Simulation summary

Calculations on bradleyite (CMgNa3O7P) with DFT (r2SCAN) yield an elastic stiffness C11 of 110 GPa, an elastic stiffness C12 of 24.5 GPa, an elastic stiffness C13 of 50.1 GPa, an elastic stiffness C22 of 127 GPa, an elastic stiffness C23 of 51.9 GPa and an elastic stiffness C33 of 154 GPa.

With r²SCAN+U, we obtain for CoK2O4Sn [I-4] a mean local plus induced spin moment per Co atom of 3 Bohr magnetons.

Calculations on Cl6IrRbTl [P312] with r²SCAN+rVV10 yield an E_above_hull of 107 meV atom⁻¹, a cohesive energy of 3.23 eV atom⁻¹, a density ρ of 4.13 g/cm^3 and a formation energy with SOC of -1.152 eV atom⁻¹.

Calculations on HfP2S8 [C2/m] with hybrid DFT (HSE06) yield a theoretical direct gap Eg^dir of 1.80 eV, a theoretical band gap including spin-orbit coupling of 1.73 eV and a theoretical min. direct gap (incl. SOC) of 1.80 eV.

Calculations on C5H12ClNO2 [P21] with r²SCAN+rVV10 yield a mean atomic volume of 8.8 Å³/atom. In experiments on C5H12ClNO2 (P21), the volume is 9.50 Å³/atom (diffraction).

With DFT (r2SCAN), we obtain for Bi2CoZr4 [I4/mcm] a reflection dip wavelength λ_dip of 390 nm and a reflectivity at the bottom of the spectral dip of 42 %.

Calculations on pentafluorophenylsilver [Cmcm] with r²SCAN+rVV10 yield a number of 4d electrons per silver atom in filled states of 9.8, a centroid of the occupied Ag 4d PDOS (E_VBM = 0) of -2.77 eV, a number of 2p electrons per carbon atom in filled states of 2.4, a centroid of the occupied C 2p PDOS (E_VBM = 0) of -5.81 eV, a number of 2p electrons per fluorine atom in filled states of 5.3 and a centroid of the occupied F 2p PDOS (E_VBM = 0) of -6.48 eV.

With r²SCAN+U, we obtain for F8HgNi2Zn [Cmmm] a mean atomic volume of 12.5 Å³/atom.